## Sn4ZrS10 [P-3m1]
GLLB-SC results
harmonic average of the effective mass of holes over crystal directions: 1.153 m_0

## HgSb [Pbca]
DFT-LDA results
mean atomic volume: 28.0 Å3/atom

## weberite-type TaY3O7 [C2221], +3.38% shear deformation between [010] and [001]
HSE results
computed bandgap energy: 5.07 eV

## ordered SnS0.5Se1.5 [P3m1], (0001) plane strained biaxially by +1%
PBE+D3(BJ) results
lattice parameter a: 3.835 Å
unit-cell edge length c: 11.78 Å
ρ_calc: 5.605 g cm⁻³
avg. NN distance r_NN: 2.697 Å
minimum distance from Sn to its nearest neighbors: 2.638 Å
distance from Sn to its farthest first-shell neighbor: 2.731 Å

## TaAgO3 [Pm-3m]
GGA-PBEsol results
ρ_calc: 9.041 g cm⁻³
avg. NN distance r_NN: 2.141 Å
lattice parameter a: 3.955 Å
average nearest-neighbor distance at the 6-coordinate Ta site: 1.977 Å
experiment: TaAgO3 (perovskite type): density = 9.244 g/cm³ (X-ray cell volume)

## Hf3TiS8 [I-42m]
GGA-PBE results
computed bandgap energy: 0.69 eV

## GeSe, freestanding sheet, isotropic in-plane strain of -3%
GGA-PBEsol results
remark: doubtful: the k-points may have missed a band edge, or a crossing of bands
E_vac − E_VBM: 3.80 eV

## Si4GeCSn2 [Cm], (001) plane strained biaxially by +0.75%
revPBE+D3(BJ) results
DOS near E_F (about ±0.2 eV): 0.100 states/eV per atom

## ordered Hf0.5Zr0.5N [P4/mmm], 22% unlike-species pairs, P4/mmm ordering
GGA-PBEsol results
ρ_calc: 10.69 g cm⁻³
avg. NN distance r_NN: 2.247 Å
lattice parameter a: 3.195 Å
unit-cell edge length c: 13.60 Å

## ordered ZrS0.5SeTe0.5, freestanding sheet
GGA-PBE results
WF: 5.07 eV

## Bi2SSeTe [R3m]
r2SCAN+D3(BJ) results
computed lowest direct band-gap energy E_dir: 0.379 eV

## ordered Si0.5Sn0.5 [P63/mmc]
GFN1-xTB (tight binding) results
remark: doubtful: it relaxed to a cell whose proportions differ from the given one's by over 8%
total-energy difference E − E_P2/c: 164.0 meV atom⁻¹

## Bi4NO4Cl [C2/m]
DFT-LDA results
CBM effective mass: 0.28 m_0

## sylvanite AgAuTe4, (100) plane strained biaxially by -4.5%
r²SCAN results
remark: doubtful
strain energy: 25.99 meV atom⁻¹

## Y3SiN4Br [P-43m], +4.5% shear strain between [110] and [001]
HSE06@PBE results
computed lowest direct band-gap energy E_dir: 3.062 eV

## AlCu [R-3m]
GGA-PBE results
DOS near E_F (about ±0.2 eV): 0.313 states/eV per atom
⟨v_F⟩: 9.725 10⁵ m/s
total-energy difference E − E_P-1: 102.2 meV atom⁻¹

## alpha-quartz SiO2 [P3221]
r²SCAN results
computed lowest direct band-gap energy E_dir: 6.875 eV
experiment: SiO2 (P42/mnm): optical gap = 8.75 eV (single crystal, 290 K, optical absorption threshold)

## NbMnLi2O4 [Imma], (010) plane strained biaxially by +0.75%
GGA-PBE results
DOS near E_F (about ±0.4 eV): 0.198 states/eV per atom
DOS spin polarization near E_F: -36.18 %
maximum local spin moment: 3.966 Bohr magnetons
strain energy: 0.650 meV atom⁻¹
average in-plane normal stress (+ tensile, − compressive): 1.415 GPa

## ZrBr4 [P2/c]
rev-vdW-DF2 results
remark: doubtful
harmonic average of the effective mass of holes over crystal directions: 1.133 m_0

## BeCl2 [P-3m1], -1.6% uniaxial strain along [1-100]
PBE+D3(BJ) results
strain energy: 1.299 meV atom⁻¹
applied uniaxial stress (σ > 0 for tension): -1.548 GPa

## HfBa2S4 [I4/mmm], (100) plane strained biaxially by -1.5%
GGA-PBE results
computed lowest direct band-gap energy E_dir: 0.959 eV

## AlNi4Ti [F-43m], (001) plane strained biaxially by -1.6%
CHGNet 0.3.0 (machine-learned potential) results
strain energy: 3.660 meV atom⁻¹
average in-plane normal stress (+ tensile, − compressive): -3.024 GPa

## Ag [Im-3m]
GGA-PBE results
⟨v_F⟩: 13.64 10⁵ m/s
stiffness matrix element C11: 80.90 GPa
stiffness matrix element C12: 89.44 GPa
stiffness matrix element C44: 51.43 GPa

## Cu2InGaO4 [P-3m1]
GGA-PBE results
ΔE_f: -1.17 eV/atom